CsRb3Na2Li2Te4 in Fmm2
functional: DFT-r2SCAN
remark: doubtful
orientationally averaged effective hole mass (harmonic average): 0.962 m0

rhombohedral RbZn4P3 in No. 166
functional: MACE-MPA-0 (machine-learned potential)
volume per atom: 21.4 A^3/atom
experimental value: RbZn4P3 (P4/mmm): volume 20.74 Å³/atom (200 K, diffraction)

monoclinic ordered Cd0.8Zn0.2Se0.6S0.2Te0.2 in No. 5, 50% unlike-species pairs, C2 ordering
functional: DFT-PBEsol
remark: doubtful: it relaxed to a cell whose proportions differ from the given one's by over 8%
orientationally averaged effective hole mass (harmonic average): 0.161 m0
ΔE relative to the Imm2 ordered structure (40% unlike pairs): -0.198 meV atom⁻¹

trigonal HgHfN2 in No. 156
functional: vdW-DF-C09
formation energy from the elements: -0.97 eV per atom